DFT results

Within PET-OMat-S (machine-learned potential), ErLiTa (#194) (remark: without LO-TO splitting) is found to have a highest optical phonon frequency at Γ of 399 1/cm.

GeN8Si2Sn3 (#6) was studied in PET-OMAD-S (machine-learned potential) (remark: without LO-TO splitting), where its highest optical phonon frequency at Γ equals 954 1/cm.

Within DFT-r2SCAN, NiSi (Pmmn) (remark: without LO-TO splitting) is found to have a highest optical phonon frequency at Γ of 424 1/cm. In experiments on NiSi (Pnma), the highest zone-centre phonon is 398 cm⁻¹ (film, Raman scattering at room temperature).

Within PET-OMat-S (machine-learned potential), Be3Cd3S5Te (#156) (remark: without LO-TO splitting) is found to have a highest optical phonon frequency at Γ of 621 1/cm.

CNTaV (#8) was studied in PET-MAD-S 1.6 (machine-learned potential) (remark: without LO-TO splitting), where its highest optical phonon frequency at Γ equals 654 1/cm.

KO6ScZr2 (#123) was studied in SevenNet-l3i5 (machine-learned potential) (remark: without LO-TO splitting), where its highest optical phonon frequency at Γ equals 814 1/cm.

Mg2Pb (Fm-3m) was studied in DFT (LDA) (remark: without LO-TO splitting), where its highest optical phonon frequency at Γ equals 210 1/cm.

Within PET-OMAD-S (machine-learned potential), Ga4In3N7 (#160) (remark: without LO-TO splitting) is found to have a highest optical phonon frequency at Γ of 681 1/cm.

ScGaO3 (R32) was studied in SevenNet-l3i5 (machine-learned potential) (remark: without LO-TO splitting), where its highest optical phonon frequency at Γ equals 630 1/cm.

CdSeTeZn (#156) was studied in DFT-PBE (remark: without LO-TO splitting), where its highest optical phonon frequency at Γ equals 194 1/cm.

CaO4Zn3 (#156) was studied in SevenNet-l3i5 (machine-learned potential) (remark: without LO-TO splitting), where its highest optical phonon frequency at Γ equals 577 1/cm.

Within PBE+D3(BJ), CaH2O2 (P-3m1) (-1.5% biaxial strain in the (0001) plane) (remark: without LO-TO splitting) is found to have a highest optical phonon frequency at Γ of 3722 1/cm. Experimentally, unstrained CaH2O2 (P-3m1) has a highest zone-centre phonon of 3620 cm⁻¹ (Raman spectroscopy).

Within SevenNet-l3i5 (machine-learned potential), osbornite (NTi) (biaxial ε∥ = +3.6%, (001) plane) (remark: without LO-TO splitting) is found to have a highest optical phonon frequency at Γ of 540 1/cm.

Ga2NP (#156) was studied in DFT-PBEsol (remark: without LO-TO splitting), where its highest optical phonon frequency at Γ equals 564 1/cm.

Within DFT-PBEsol, B1 HLi (+2% equibiaxial strain in (001), other strain components zero) (remark: without LO-TO splitting) is found to have a highest optical phonon frequency at Γ of 656 1/cm. Experimentally, unstrained HLi (Fm-3m) has a highest zone-centre phonon of 592.4 cm⁻¹.

CuInCl4 (R-3m) was studied in MACE-MPA-0 (machine-learned potential) (remark: without LO-TO splitting), where its highest optical phonon frequency at Γ equals 392 1/cm.

Within SevenNet-0 (machine-learned potential), Mg6PAs3 (R-3m) (remark: without LO-TO splitting) is found to have a highest optical phonon frequency at Γ of 317 1/cm.

NbZrN2 (P4/mmm) (on the lattice of HfZrN2) was studied in DFT-PBEsol (remark: without LO-TO splitting), where its highest optical phonon frequency at Γ equals 490 1/cm.

AlFe2Mo (#225) was studied in DFT (LDA) (remark: without LO-TO splitting), where its highest optical phonon frequency at Γ equals 361 1/cm.

Within DFT-PBE, NiPt2Ru (#123) (-3.6% [110] uniaxial strain, lateral dimensions fixed) (remark: without LO-TO splitting) is found to have a highest optical phonon frequency at Γ of 232 1/cm.

Within DFT-PBEsol, Si3Sn (#160) (+0.5% uniaxial deformation along [11-20]) (remark: without LO-TO splitting) is found to have a highest optical phonon frequency at Γ of 463 1/cm.

Ga4Al2P3Bi3 (P-4m2) was studied in SevenNet-0 (machine-learned potential) (remark: doubtful: it relaxed to a cell whose proportions differ from the given one's by over 8%; without LO-TO splitting), where its highest optical phonon frequency at Γ equals 384 1/cm.

Within DFT-PBEsol, MgS (#186) (remark: without LO-TO splitting) is found to have a highest optical phonon frequency at Γ of 414 1/cm. In experiments on MgS (Fm-3m), the highest zone-centre phonon is 240 cm⁻¹ (infrared spectroscopy).

Within PET-OMat-S (machine-learned potential), Hg2SSe (#8) (remark: without LO-TO splitting) is found to have a highest optical phonon frequency at Γ of 237 1/cm.

HfN2Ru (#187) was studied in SevenNet-0 (machine-learned potential) (remark: without LO-TO splitting), where its highest optical phonon frequency at Γ equals 588 1/cm.

GaIn2Sb3 (#156) was studied in PET-OMat-S (machine-learned potential) (remark: without LO-TO splitting), where its highest optical phonon frequency at Γ equals 192 1/cm.

Within DFT (LDA), 1T-HfSe2 (#164) (remark: without LO-TO splitting) is found to have a highest optical phonon frequency at Γ of 219 1/cm.

GeN8Sn5 (#6) was studied in DFT-PBE (remark: without LO-TO splitting), where its highest optical phonon frequency at Γ equals 779 1/cm.

Co2PtNi (Cmmm) was studied in MACE-MPA-0 (machine-learned potential) (remark: without LO-TO splitting), where its highest optical phonon frequency at Γ equals 250 1/cm.

In2SSe (#187) was studied in PET-MAD-S 1.6+D3(BJ) (machine-learned potential) (remark: without LO-TO splitting), where its highest optical phonon frequency at Γ equals 285 1/cm.

Al5Ni (#123) was studied in EAM (force field) (remark: without LO-TO splitting), where its highest optical phonon frequency at Γ equals 292 1/cm.

Within DFT-PBEsol, CuGaO2 (Pna21) (-1% biaxial strain in the (100) plane) (remark: without LO-TO splitting) is found to have a highest optical phonon frequency at Γ of 684 1/cm. As measured, unstrained CuGaO2 (rhombohedral delafossite, R-3m) has a highest zone-centre phonon of 729 cm⁻¹ (Raman spectroscopy).